Computed values

## trigonal CdPbSeTe (P3m1, #156)
revPBE+D3(BJ) results
heat of formation: -0.24 eV atom⁻¹

## trigonal ClI2K3 (P-3m1, #164), +2.4% biaxial strain in (11-20), no Poisson relaxation
DFT-PBEsol results
energy difference ΔE with respect to the unstrained lattice: 4.072 meV atom⁻¹
average in-plane stress (tensile positive): 0.665 GPa

## L12 Pt3Zn
DFT-PBEsol results
mass density: 18.56 g/cm^3
mean nearest-neighbour distance: 2.740 Å
lattice parameter a: 3.875 Å
mean distance between the zinc site and the 12 closest atoms: 2.740 Å
lab value: a = 3.893 Å (AuCu3 I type (L1_2))

## orthorhombic Co2Fe2MnNi7 (Pmmm, #47)
DFT (LDA) results
net spin moment: 1.31 Bohr magnetons per atom

## orthorhombic AlAsIn2Sb2 (F222, #22), under biaxial strain of -1.5% in the (001) plane
DFT-PBEsol results
lattice parameter a: 3.032 Å
lattice parameter b: 7.730 Å
c lattice constant: 24.11 Å
mass density: 6.759 g/cm^3
mean nearest-neighbour distance: 2.801 Å
shortest Al–neighbor distance in the first coordination shell: 2.783 Å

## rhombohedral C5Hf2Si3 (R3m, #160), under biaxial strain of +3% in the (0001) plane
DFT (LDA) results
calculated VBM–CBM gap: 1.08 eV

## monoclinic BiSbTe3 (Cm, #8), Cm site ordering, fraction of unlike pairs = 41%
PBE+D3(BJ) results
lattice parameter a: 20.20 Å
lattice parameter b: 4.327 Å
c lattice constant: 14.17 Å
mass density: 7.282 g/cm^3
mean nearest-neighbour distance: 3.050 Å
∠(a, c) of the conventional cell: 128.0 deg

## La2TiO5 (Pnma), +2% biaxial strain in the (010) plane, other dimensions held
SevenNet-0 (machine-learned potential) results
energy difference ΔE with respect to the unstrained lattice: 8.338 meV atom⁻¹
average in-plane stress (tensile positive): 3.964 GPa

## orthorhombic O8RuV3 (Pmmm, #47)
DFT-PBEsol results
mass density: 5.434 g/cm^3
mean nearest-neighbour distance: 1.892 Å
lattice parameter a: 2.753 Å
lattice parameter b: 6.480 Å
c lattice constant: 6.541 Å
mean distance between the ruthenium site and the 6 closest atoms: 1.969 Å

## δ′-niobium(III) nitride, uniaxial strain ε = +2% along [0001]
MACE-MPA-0 (machine-learned potential) results
V/N: 10.9 A^3/atom
lab value: unstrained NbN (P63/mmc): volume = 10.55 Å³/atom (diffraction)

## cubic lead(II) titanate
DFT-PBE results
B0: 173 GPa
lab value: PbTiO3 (tetragonal perovskite, P4mm): bulk modulus = 82.4 GPa (powder, 298 K, Birch-Murnaghan fit, K0' fixed at 4, diamond-anvil X-ray diffraction)

## orthorhombic NaO6YZr2 (Pmm2, #25)
DFT-PBEsol results
heat of formation: -3.20 eV atom⁻¹

## W2SeTe3 (Imm2), Imm2 order with 36% unlike pairs
rev-vdW-DF2 results
V/N: 24.4 A^3/atom

## hexagonal Co2OS (P-6m2, #187)
DFT-r2SCAN results
remark: without LO-TO splitting
highest Γ-point phonon frequency: 415 cm-1

## trigonal ordered In0.25Ga0.75S (P3m1, #156)
DFT (LDA) results
V/N: 21.5 A^3/atom

## KNiZn3F9 (P-6c2)
PBE+U results
net spin moment: 0.14 Bohr magnetons per atom

## tetragonal SiO2 (silicon(IV) oxide) (I4/mcm, #140)
PBE+D3(BJ) results
V/N: 12.8 A^3/atom
lab value: SiO2 (P3221): volume = 12.56 Å³/atom (298 K, diffraction)

## orthorhombic Al2O5Zr (Cmcm, #63), under biaxial strain of +3% in the (001) plane
rigid-ion Morse (force field) results
energy difference ΔE with respect to the unstrained lattice: 20.17 meV atom⁻¹
average in-plane stress (tensile positive): 9.128 GPa

## monoclinic Na2O3Zn2 (P2_1/c, #14), under biaxial strain of -2.4% in the (100) plane
CHGNet 0.3.0 (machine-learned potential) results
V/N: 13.0 A^3/atom
lab value: unstrained Na2O3Zn2 (P21/c): volume = 12.91 Å³/atom (diffraction)

## Fe3Co2Ni (Cmmm), +1% biaxial strain in the (001) plane
EAM (force field) results
remark: doubtful: it relaxed to a cell whose proportions differ from the given one's by over 8%
V/N: 11.5 A^3/atom

## rhombohedral ordered Mg0.2Zn0.8O (R-3m, #166)
DFT (LDA) results
electron effective mass: 0.22 m₀

## hexagonal CoCu (P6_3/mmc, #194)
EAM (force field) results
Hill-averaged shear modulus GH: 57.70 GPa
Young's modulus E in the Hill approximation: 151.4 GPa
C11: 234.1 GPa
C12: 117.1 GPa
C13: 64.18 GPa
C33: 248.1 GPa

## rhombohedral AuPd (R-3m, #166), under biaxial strain of +1.5% in the (0001) plane
DFT-PBEsol results
density of states within about 0.2 eV of the Fermi energy: 0.667 states/eV per atom
avg. Fermi velocity vF: 4.908 10⁵ m/s
energy difference ΔE with respect to the unstrained lattice: 5.645 meV atom⁻¹
average in-plane stress (tensile positive): 3.700 GPa

## cubic AlZr3 (Pm-3n, #223), keeping the Nb3Al lattice
WC results
remark: doubtful
density of states within about 0.2 eV of the Fermi energy: 0.998 states/eV per atom